First-principles data

Ir3DyB2 (P6/mmm)
functional: r2SCAN meta-GGA
cell volume per atom: 13.3 Å^3/atom

ZnSrF<sub>4</sub> (I4<sub>1</sub>/a)
functional: r2SCAN meta-GGA
cell volume per atom: 14.4 Å^3/atom
observed: volume = 14.42 Å³/atom (diffraction)

delafossite ScAgO<sub>2</sub>
functional: r2SCAN meta-GGA
cell volume per atom: 13.8 Å^3/atom

Sc<sub>2</sub>CBr<sub>2</sub> (R-3m)
functional: r2SCAN+D4
cell volume per atom: 20.1 Å^3/atom

LuOI (P4/nmm)
functional: HSE06+D3
cell volume per atom: 21.7 Å^3/atom
observed: volume = 22.80 Å³/atom (293 K, diffraction)

Pr2Ti2O5S2 (I4/mmm)
functional: HSE06 hybrid DFT
cell volume per atom: 15.7 Å^3/atom

Ca<sub>2</sub>NF (I4<sub>1</sub>/amd)
functional: r2SCAN+rVV10
cell volume per atom: 15.1 Å^3/atom

AlDyO<sub>3</sub> (R-3c)
functional: r2SCAN meta-GGA
cell volume per atom: 10.1 Å^3/atom

Hf<sub>2</sub>As<sub>2</sub>S<sub>7</sub> (Pm)
functional: r2SCAN+rVV10
cell volume per atom: 25.2 Å^3/atom

SnTi<sub>2</sub>H<sub>3</sub> (I4/mmm)
functional: r2SCAN meta-GGA
cell volume per atom: 10.8 Å^3/atom

Ga<sub>2</sub>Ir<sub>2</sub>Ba (I4/mmm)
functional: r2SCAN meta-GGA
cell volume per atom: 20.6 Å^3/atom

SnRbI<sub>2</sub>Cl (Pnma)
functional: HSE06 hybrid DFT
cell volume per atom: 41.0 Å^3/atom